{"compound": "rhombohedral MgPbO3", "space_group": "R3c", "system": "P = 5 GPa", "method": "AM05", "V/N [Å³ per atom]": 12}
{"compound": "orthorhombic Ta2O5", "space_group": "Cmmm", "system": "+1% equibiaxial strain in (100), other strain components zero", "method": "HSE06@PBE", "computed direct gap Eg,dir [eV]": 4.513, "experiment": "unstrained Ta2O5 (Amm2): band gap 4.0 eV (powder, diffuse reflectance)"}
{"compound": "NaCl-type SnS", "method": "PBEsol", "Hill shear modulus [GPa]": 33.34, "E_VRH [GPa]": 84.51, "ΔE relative to Pnma [meV/atom]": 37.98, "Poisson's ratio from the Hill-averaged bulk and shear moduli": 0.267, "longitudinal wave speed cL in a polycrystal [km/s]": 4.458, "polycrystalline shear wave velocity [km/s]": 2.513, "experiment": "SnS (Pnma): shear modulus 23.1 GPa (at room temperature, from the speeds of sound, on a sintered polycrystal), Young's modulus 39.6 GPa (ultrasonic pulse echo), Poisson's ratio 0.37 (ultrasonic pulse echo), longitudinal speed of sound 3715 m/s (ultrasonic pulse echo), transverse speed of sound 1701 m/s (ultrasonic pulse echo)"}
{"compound": "HfTi3O8", "space_group": "C2/m", "method": "HSE06", "computed electronic band gap [eV]": 3.4}